C4H6MnN6O3 (P21/c): calculated and measured properties

### Volume
| source | value | notes |
|---|---|---|
| r2SCAN+rVV10 | 10.81 Å³/atom | calculated |
| lab | 11.75 Å³/atom | 123 K, diffraction |